Calculated properties

According to PBEsol, the neutral oxygen vacancy (site 1 of 3) in Fe-langasite Ba₃Fe₃Si₂TaO₁₄ (cell size N_atoms = 46) (remark: not the ground state) has a total spin moment m_s of the cell of 30 Bohr magnetons and a maximum local spin moment of 3.689 Bohr magnetons.

According to r2SCAN, NbRh₂Zn in I4/mmm has a formation energy from the elements of -0.59 eV per atom.

According to PBEsol, a neutral Sb vacancy in Sc3Sb2S in P-3m1 (24-atom cell, from the pure elements) has an E_form of 2.73 eV.

According to LDA, the (110) surface plane of L21 TiFe₂Si (thickness t = 4.0 Å) (remark: doubtful: it includes the strain energy of another functional's geometry) has a surface energy per unit area of 2.99 J m⁻².

At the r2SCAN+rVV10 level, Ti₃WCo₂ in P4/mmm shows a DOS within ~0.4 eV of E_F of 0.875 states/eV per atom.

At the HSE06 level, the (112̄0) surface plane of CsNa₅Bi₂ in P3m1 (thickness t = 13.6 Å) shows a calculated electronic band gap of 0.24 eV.

According to PBEsol, the (010) surface plane of InGa₂BAs₄ in Cm (thickness t = 7.8 Å) has an electron affinity (EA) of 4.21 eV.

At the AM05 level, HfPd₆In in P4/mmm shows a DOS within ~0.4 eV of E_F of 0.477 states/eV per atom.

At the HISS level, NiC₂N₂S₂ in C2/m shows a calculated widest band gap in the vicinity of the Fermi level of 3.577 eV, a calculated energy of the lowest unoccupied state relative to the highest occupied state of 3.577 eV and a maximum local spin moment of 1.642 Bohr magnetons. Measurements on it find a band gap of 2.5 eV (powder, diffuse reflectance) and an ordered moment of 1.75 μB (for Ni, 1.5 K, neutron powder diffraction).

According to r2SCAN, SrRuAgP in P4/nmm has an a of 3.998 angstrom, a lattice parameter c of 10.91 angstrom, a ρ_calc of 6.238 g/cm3, an average nearest-neighbor distance of 2.673 angstrom and a minimum atomic pair distance r_min of 2.318 angstrom.

At the HSE06 level, the (010) surface plane of In₂F₃ in C2/m (thickness t = 8.6 Å) shows an E_vac − E_VBM of 5.47 eV.

At the rVV10 level, TiPtSe₃Te in Cm (remark: doubtful: it relaxed to a cell whose proportions differ from the given one's by over 8%) shows a DOS within ~0.4 eV of E_F of 0.323 states/eV per atom.

According to r2SCAN, a gold substitutional on rhodium in Cr3Si-type Nb₃Rh (25% Au doping) has a DOS within ~0.4 eV of E_F of 0.949 states/eV per atom.

According to PBEsol, the (100) surface of Hg5SeTe4 in I-4 (5.1 Å film) has a surface energy per unit area of 0.28 J m⁻².

According to PBE0@PBE, an atomically thin sheet of Ga₂SeS in R3m (3-layer slab) (remark: doubtful) has an electron affinity (EA) of 3.02 eV.

At the HSE06 level, a cadmium substitutional on aluminum in In₃Al₂P₅ in C2/m (sublattice concentration 1/6) (remark: doubtful: it includes the strain energy of another functional's geometry) shows a substitution energy E_sub of 1.20 eV.